DFT results

1. Ta2NbC3 [I4/mmm]: DFT (PBE) bulk modulus 316 GPa
2. Na2TaNbO6 [R3]: DFT (PBE) bulk modulus 112 GPa
3. PdPtGeSi [Pmn2_1]: PET-MAD-S 1.6 (machine-learned potential) bulk modulus 146 GPa
4. Cd2HgSe2S [P3m1]: PET-OMat-S (machine-learned potential) bulk modulus 45 GPa
5. AlIn3P4 [P-43m]: SevenNet-0 (machine-learned potential) bulk modulus 61 GPa
6. PtNiGeSi [Pmc2_1]: MACE-MPA-0 (machine-learned potential) bulk modulus 144 GPa
7. BaSrZrSnO6 [F-43m]: DFT-LDA bulk modulus 173 GPa
8. FeCoNi [I4mm]: MEAM (force field) bulk modulus 193 GPa [measured: FeCoNi (alloy, Fm-3m): bulk modulus = 177 GPa (from single-crystal sound velocities)]
9. Cs2LiGaH4F2 [C2/m]: DFT (PBEsol) bulk modulus 23 GPa
10. Sc2AlInN4 [Cm]: DFT (PBEsol) bulk modulus 208 GPa
11. SnSi3C4 [P-43m]: PET-OMat-S (machine-learned potential) bulk modulus 180 GPa
12. AlInGa2Zn2O8 [C2/m]: PBE+U bulk modulus 160 GPa
13. CdZnSnGeO6 [R3]: DFT (PBE) bulk modulus 36 GPa
14. WMoSi4 [Cmmm]: PET-OMat-S (machine-learned potential) bulk modulus 209 GPa
15. LiNbO3-type manganese metastannate: PET-OMat-S (machine-learned potential) (remark: not the ground state) bulk modulus 152 GPa [measured: MnSnO3 (perovskite, Pnma): bulk modulus = 196 GPa (powder, isothermal, high-pressure phase, extrapolated to zero pressure, K' assumed 4, diamond anvil cell XRD)]
16. BaSrTiPbO6 [Pmm2]: SevenNet-0 (machine-learned potential) bulk modulus 90 GPa
17. Sn2SiHfO8 [Pmmm]: MACE-MPA-0 (machine-learned potential) bulk modulus 201 GPa
18. diamond-cubic germanium: MACE-MPA-0 (machine-learned potential) bulk modulus 73 GPa [measured: bulk modulus = 75.8 GPa]
19. SnSi2CGe2 [Imm2]: PET-MAD-S 1.6 (machine-learned potential) bulk modulus 94 GPa
20. CaMgCl4 [C2/m]: PET-MAD-S 1.6+D3(BJ) (machine-learned potential) bulk modulus 22 GPa
21. ScInO3 [P-3m1]: MACE-MPA-0 (machine-learned potential) bulk modulus 126 GPa
22. TaNb2WO8 [Cmm2]: DFT (PBEsol) bulk modulus 266 GPa
23. NbW2Mo3 [C2/m]: MACE-MPA-0 (machine-learned potential) bulk modulus 315 GPa
24. NbRu3Al2 [Cmmm]: PET-OMat-S (machine-learned potential) bulk modulus 212 GPa
25. Ge4SnSiN8 [R3m]: PET-MAD-S 1.6 (machine-learned potential) bulk modulus 236 GPa
26. InAlO3 [R3c]: DFT (PBEsol) bulk modulus 181 GPa
27. diamond cubic Si [Fd-3m]: DFT (PBEsol) bulk modulus 94 GPa [measured: bulk modulus = 97.83 GPa (diamond, single crystal, from stiffness constants)]
28. Al8As7P [P3m1]: GFN1-xTB (tight binding) bulk modulus 67 GPa
29. TaNb [Pm-3m]: DFT-LDA bulk modulus 211 GPa
30. Ir4ZnAlB4 [C2/m]: DFT (PBEsol) bulk modulus 257 GPa
31. Sr4Se3S [Pm-3m]: DFT (PBE) bulk modulus 43 GPa
32. Cd4Hg4Te7Se [P3m1]: Stillinger-Weber (force field) bulk modulus 44 GPa